ordered Al0.5Ga1.5O3 (Cm), biaxially strained by +0.75% in the (001) plane by GGA-PBEsol => strain energy Es 1.050 meV/atom, mean in-plane stress σ∥ (positive = tensile) 2.504 GPa
CoGe2Ni3Si2 (Pm), biaxially strained by +1% in the (001) plane by GGA-PBEsol => volume per atom 12.5 Å³ per atom
ordered W0.5Mo0.5Si2 (P2), ε_biax = +3% in the (001) plane, all other strains zero by GGA-PBEsol => mean in-plane stress σ∥ (positive = tensile) 13.28 GPa
ordered Hg3P0.5As0.5 (P-6m2) by LDA => density of states N(E) averaged over approximately EF ± 0.2 eV 0.447 states/eV per atom
ordered MoSe1.5Te0.5 (P-6m2), P3m1 ordering, 15% unlike pairs by SevenNet-0+D3(BJ) (machine-learned potential) => volume per atom 21.2 Å³ per atom
ordered Sn0.25Si0.5Ge0.25O2 (P1) by GGA-PBEsol => lowest optical-branch frequency at the BZ center (negative for an imaginary mode) 70.30 1/cm, mean electronic dielectric constant ε∞ 2.743, directionally averaged long-wavelength refractive index 1.656
InGaAlP3 (Imm2), +3% biaxial strain in the (001) plane by GFN1-xTB (tight binding) => strain energy Es 11.36 meV/atom, mean in-plane stress σ∥ (positive = tensile) 2.545 GPa
AgAuCuSn (P3m1), ε_biax = -3% in the (0001) plane, all other strains zero by LDA => density of states N(E) averaged over approximately EF ± 0.2 eV 0.390 states/eV per atom, average vF 9.279 10⁵ m/s
AlGaNP (P3m1) by GGA-PBEsol => volume per atom 15.4 Å³ per atom
ordered NbWAs1.5P2.5 (Cm) by r²SCAN => E_f -0.46 eV per atom
Nb2CoNi (Pmmm), on the lattice of Mo2CoNi by GGA-PBE => density of states N(E) averaged over approximately EF ± 0.2 eV 0.931 states/eV per atom, average vF 4.013 10⁵ m/s
cobalt metal (Co) (Fm-3m), uniaxial strain ε = +1% along [111] by GGA-PBE => volume per atom 11.0 Å³ per atom; vs experimental value: unstrained Co (Fm-3m): volume = 11.13 Å³/atom (diffraction)
Mg6O12STe (R-3) by mBJ => average electron effective mass 0.65 m_0
WC-type niobium(III) nitride (P-6m2), uniaxial strain ε = +1% along [1-100] by GGA-PBEsol => lowest optical-branch frequency at the BZ center (negative for an imaginary mode) 519.2 1/cm
ordered InP0.75As0.25 (Cm), biaxially strained by -0.5% in the (010) plane by GFN1-xTB (tight binding) => strain energy Es 0.433 meV/atom, mean in-plane stress σ∥ (positive = tensile) -0.512 GPa
Br2F2LiSb (Pmn21) by PET-MAD-S 1.6+D3(BJ) (machine-learned potential) (remark: without LO-TO splitting) => highest-frequency Γ mode without LO–TO splitting 394 1/cm
cubic zinc monosulfide, uniaxial strain ε = -0.8% along [001] by SCAN => average electron effective mass 0.19 m_0; vs experimental value: unstrained ZnS (zincblende, F-43m): electron mass = 0.34 m_e (average mass at zone centre)
MnNi3 (P4/mmm), uniaxial strain ε = +1.6% along [001] by GGA-PBE => volume per atom 11.2 Å³ per atom; vs experimental value: unstrained MnNi3 (Pm-3m): volume = 11.60 Å³/atom (diffraction)
Na3NbO8 (I-42m) by LDA (remark: doubtful) => directional harmonic mean hole mass ⟨1/mh*⟩⁻¹ 4.824 m_0
2H-tungsten(IV) selenide, ε_biax = +1.5% in the (0001) plane, all other strains zero by r²SCAN => average electron effective mass 0.54 m_0
TaSbO5 (Pm), +3.6% uniaxial strain along [010] by MACE-MPA-0 (machine-learned potential) => volume per atom 14.7 Å³ per atom
I2MoP2V (P-6m2), at a pressure of 1 GPa by LDA => density of states N(E) averaged over approximately EF ± 0.2 eV 1.094 states/eV per atom, degree of spin polarisation around EF 39.53 %, maximum local spin moment 1.188 μ_B
S4SnTi (P3m1), at a pressure of 0.5 GPa by HSE => calculated lowest direct band-gap energy E_dir 1.381 eV
C2SbTa (P3m1) by PBE+D3(BJ) => volume per atom 17.0 Å³ per atom
C2N2Nb3V (R3m) by r²SCAN => volume per atom 10.5 Å³ per atom
CrN3Ta2 (P-6m2), at a pressure of 4 GPa by rSCAN => density of states N(E) averaged over approximately EF ± 0.2 eV 0.449 states/eV per atom
Bi2WO6 (Aea2), -0.8% uniaxial strain along [001] by GGA-PBEsol => directional harmonic mean hole mass ⟨1/mh*⟩⁻¹ 5.036 m_0, strain energy Es 0.476 meV/atom, uniaxial tensile stress (negative in compression) -1.193 GPa
AgCa2O6Os (Fm-3m) by GGA-PBE => magnetic moment per atom 0.14 Bohr magnetons per atom
NbSiC2 (R3m) by MACE-MPA-0 (machine-learned potential) => modulus of rigidity (Hill average) 67.79 GPa, VRH Young's modulus 177.9 GPa, C11 252.9 GPa, C12 103.4 GPa, C13 112.5 GPa, C33 254.8 GPa
HfSi4V (Amm2), strained +2.25% in shear between [100] and [010] by GGA-PBE => density of states N(E) averaged over approximately EF ± 0.2 eV 0.606 states/eV per atom, strain energy Es 2.280 meV/atom, shear stress σs 2.217 GPa
lanthanum(III) phosphate (LaPO4) (Cmcm) by SevenNet-l3i5 (machine-learned potential) => volume per atom 12.0 Å³ per atom; vs experimental value: LaPO4 (P21/c): volume = 12.79 Å³/atom (diffraction)
cubic sodium tetrathiophosphate, uniaxial strain ε = +3% along [111] by GGA-PBEsol => cell parameter a 6.928 angstrom, ρ_calc 2.281 g/cc, mean NN distance 2.339 angstrom, shortest S–X distance (X in the first shell) 2.059 angstrom, distance from S to its farthest first-shell neighbor 2.073 angstrom, average lateral strain -1.298 %; vs experimental value: unstrained Na3PS4 (I-43m): a = 6.978 Å (powder); unstrained Na3PS4 (cubic, I-43m): density = 2.2 g/cm³ (approximate value)